Calculations on Al-site Cd (11-fold site) in Al3Pt2 (P-3m1) (-0.8% (0001) epitaxial strain, dopant fraction 1/27) with PBEsol yield a lattice parameter along the a axis of 4.174 Å, a unit cell dimension c of 5.245 Å, an average distance from the impurity site to the 11 nearest atoms of 2.848 Å and a volume change per atom of 0.654 %.

Calculations on SnGe3SSe3 (Pm) with rev-vdW-DF2 yield a lattice parameter along the a axis of 4.452 Å, a unit-cell parameter b of 3.898 Å, a unit cell dimension c of 11.04 Å and a cell angle beta (conventional cell) of 90.02 °.

With r2SCAN, we obtain for Pb2MgSSe2 (P-3m1) a lattice parameter along the a axis of 4.139 Å and a unit cell dimension c of 10.31 Å.

Calculations on Ta2Nb3N5 (P-6m2) with PBEsol yield a lattice parameter along the a axis of 2.931 Å and a unit cell dimension c of 14.32 Å.

Calculations on C54-TiSi2 with PBE yield a lattice parameter along the a axis of 4.804 Å, a unit-cell parameter b of 8.261 Å and a unit cell dimension c of 8.564 Å. In experiments on it, a = 4.8, b = 8.268, c = 8.552 Å (diffraction, on the paper's own axes).

With r2SCAN, we obtain for NaCsSe (F-43m) a lattice parameter along the a axis of 7.867 Å, a mass per unit volume of 3.204 g/cm³, a mean NN distance of 3.406 Å and an average bond length from Cs to its 4 closest atoms of 3.406 Å.

With PBE+D3(BJ), we obtain for Bi3SbTe6 (Pm) a lattice parameter along the a axis of 7.535 Å, a unit-cell parameter b of 4.344 Å, a unit cell dimension c of 10.46 Å, a mass per unit volume of 7.554 g/cm³, a mean NN distance of 3.057 Å and a cell angle beta (conventional cell) of 103.5 °.

Calculations on AlAgCo (I4mm) with PBE yield a lattice parameter along the a axis of 2.921 Å, a unit cell dimension c of 9.848 Å, a mass per unit volume of 7.660 g/cm³, a mean NN distance of 2.518 Å and a shortest interatomic distance of 2.398 Å.

Calculations on Tl3NbSe4 (I-43m) with PBEsol yield a lattice parameter along the a axis of 7.787 Å, a mass per unit volume of 7.188 g/cm³, a mean NN distance of 2.693 Å and an average bond length from Nb to its 4 closest atoms of 2.399 Å.

With PBEsol, we obtain for P-site S in Ca3PCl3 perovskite (site fraction 1/4) a lattice parameter along the a axis of 5.601 Å, an average distance from the impurity site to the 6 nearest atoms of 2.838 Å and a volume change per atom of -1.294 %.

With r2SCAN+rVV10, we obtain for SnW2NbS8 (P-6m2) a lattice parameter along the a axis of 3.313 Å and a unit cell dimension c of 24.63 Å.

Calculations on W-site Cr (next to 6 Te) in WSTe (P-6m2) (doped with 12.5% chromium) with rev-vdW-DF2 (remark: doubtful) yield a lattice parameter along the a axis of 3.331 Å, a unit cell dimension c of 13.27 Å, an average distance from the impurity site to the 6 nearest atoms of 2.633 Å and a volume change per atom of -0.727 %.

Calculations on Mo-site Bi in ordered W0.5Mo0.5Te2 (P-3m1) (doped with 25% bismuth) with rev-vdW-DF2 yield a lattice parameter along the a axis of 3.556 Å, a unit cell dimension c of 28.74 Å, an average distance from the impurity site to the 6 nearest atoms of 3.171 Å and a volume change per atom of 3.225 %.

Calculations on Si-site B in SiC (R3m) (+2% (111) epitaxial strain, dopant fraction 1/16) with PBEsol yield a lattice parameter along the a axis of 3.144 Å, a unit cell dimension c of 7.446 Å, an average distance from the impurity site to the 4 nearest atoms of 1.775 Å and a volume change per atom of -0.971 %.

With PBE, we obtain for C substituting for N (next to 2 Ge and 1 Si) in Ge3Si3N8 (P-6) (1 in 16) a lattice parameter along the a axis of 7.930 Å, a unit cell dimension c of 3.041 Å, an average distance from the impurity site to the 3 nearest atoms of 1.865 Å and a volume change per atom of 1.100 %.

With r2SCAN, we obtain for elpasolite YNaRb2F6 (Fm-3m) a lattice parameter along the a axis of 8.816 Å. When it is measured, a = 8.895 Å (diffraction).

With PBE, we obtain for MoTa5N6 (P-31m) a lattice parameter along the a axis of 5.038 Å and a unit cell dimension c of 5.868 Å.

Calculations on Mn substituting for Fe in LiFeP (P4/nmm) (1 in 8) with PBEsol yield a lattice parameter along the a axis of 3.650 Å, a unit cell dimension c of 5.912 Å, an average distance from the impurity site to the 4 nearest atoms of 2.241 Å and a volume change per atom of 0.219 %.

With PBE, we obtain for SnHfO4 (Cmmm) a lattice parameter along the a axis of 6.847 Å, a unit-cell parameter b of 6.897 Å, a unit cell dimension c of 3.223 Å, a mass per unit volume of 7.883 g/cm³, a mean NN distance of 2.093 Å and an average bond length from Sn to its 6 closest atoms of 2.099 Å.

With PBEsol, we obtain for Sb-site S (site 1 of 2) in In3AsSb2 (Imm2) (10% S doping, in-plane biaxial strain of -0.75%, (100) orientation (pseudocubic {110})) a lattice parameter along the a axis of 4.486 Å, a unit-cell parameter b of 4.518 Å, a unit cell dimension c of 18.93 Å, an average distance from the impurity site to the 4 nearest atoms of 2.666 Å and a volume change per atom of -0.620 %.

Calculations on ordered CdSe0.5Te0.5 (Cm) with PBEsol yield a lattice parameter along the a axis of 7.707 Å, a unit-cell parameter b of 4.449 Å, a unit cell dimension c of 7.709 Å, a mass per unit volume of 5.749 g/cm³, a mean NN distance of 2.681 Å and an average bond length from Te to its 4 closest atoms of 2.783 Å.

With r2SCAN, we obtain for Ti-site Pb (next to 2 C and 4 N) in Ti2CN (Pmmn) (doped with 12.5% lead) a lattice parameter along the a axis of 3.092 Å, a unit-cell parameter b of 4.359 Å, a unit cell dimension c of 6.269 Å, an average distance from the impurity site to the 6 nearest atoms of 2.308 Å and a volume change per atom of 7.862 %.

Calculations on ZrGe2 (Cmcm) with PBEsol yield a lattice parameter along the a axis of 3.791 Å, a unit-cell parameter b of 14.90 Å, a unit cell dimension c of 3.768 Å, a mass per unit volume of 7.380 g/cm³, a mean NN distance of 2.673 Å and a shortest interatomic distance of 2.590 Å. When it is measured, a = 3.789, b = 14.975, c = 3.761 Å (cell quoted from the structure determination in Acta Cryst. 10, on the paper's own axes).

With rVV10, we obtain for an ultrathin sheet of Mo3WSe2Te6 a lattice parameter along the a axis of 3.481 Å, a unit-cell parameter b of 6.298 Å and a geometric thickness (center to center of the outermost atoms) of 10.97 Å.

With PBE+D3(BJ), we obtain for Hf2SSe2Te (Pm) a lattice parameter along the a axis of 6.288 Å, a unit-cell parameter b of 3.720 Å, a unit cell dimension c of 6.446 Å, a mass per unit volume of 7.430 g/cm³, a mean NN distance of 2.631 Å and a cell angle beta (conventional cell) of 90.72 °.

Calculations on Sb substituting for S in ZrOS (P213) (1 in 8) with PBEsol yield a lattice parameter along the a axis of 5.721 Å, an average distance from the impurity site to the 11 nearest atoms of 3.039 Å and a volume change per atom of 2.277 %.

Calculations on beta-pyrochlore W2CsO6 with LDA yield a lattice parameter along the a axis of 10.28 Å, a mass per unit volume of 7.297 g/cm³, a mean NN distance of 2.066 Å and an average bond length from Cs to its 6 closest atoms of 3.234 Å. As measured, it has a = 10.321 Å (single crystal, 250 K, synchrotron single-crystal X-ray diffraction).

With PBE+D3(BJ), we obtain for SnZrSSe3 (Cm) a lattice parameter along the a axis of 13.72 Å, a unit-cell parameter b of 3.752 Å, a unit cell dimension c of 13.04 Å, a mass per unit volume of 5.409 g/cm³, a mean NN distance of 2.635 Å and a cell angle beta (conventional cell) of 118.8 °.

Calculations on P-site Se (site 2 of 3) in Al3P2As (C222) (doped with 25% selenium) with PBEsol yield a lattice parameter along the a axis of 5.569 Å, a unit-cell parameter b of 16.66 Å, a unit cell dimension c of 5.584 Å, an average distance from the impurity site to the 4 nearest atoms of 2.532 Å and a volume change per atom of 1.332 %.

With PBEsol, we obtain for NiCoFe (I4mm) a lattice parameter along the a axis of 2.454 Å, a unit cell dimension c of 10.62 Å, a mass per unit volume of 9.006 g/cm³, a mean NN distance of 2.449 Å and a shortest interatomic distance of 2.447 Å.

With PBE, we obtain for ordered Ti0.5Zr0.5O2 (P-421m) a lattice parameter along the a axis of 4.775 Å, a unit cell dimension c of 6.247 Å, a mass per unit volume of 4.736 g/cm³, a mean NN distance of 1.987 Å and a shortest interatomic distance of 1.948 Å. Measurements on Ti0.5Zr0.5O2 (orthorhombic, Pbcn) find a density of 5.15 g/cm³ (theoretical density from unit cell).

With PBEsol, we obtain for Sn-site Sb in ordered Sn0.25Si0.75C (P3m1) (biaxially strained by -1.5% in the ordered crystal's own (0001) plane, 1 out of 4) a lattice parameter along the a axis of 3.147 Å, a unit cell dimension c of 10.61 Å, an average distance from the impurity site to the 4 nearest atoms of 2.084 Å and a volume change per atom of 0.250 %.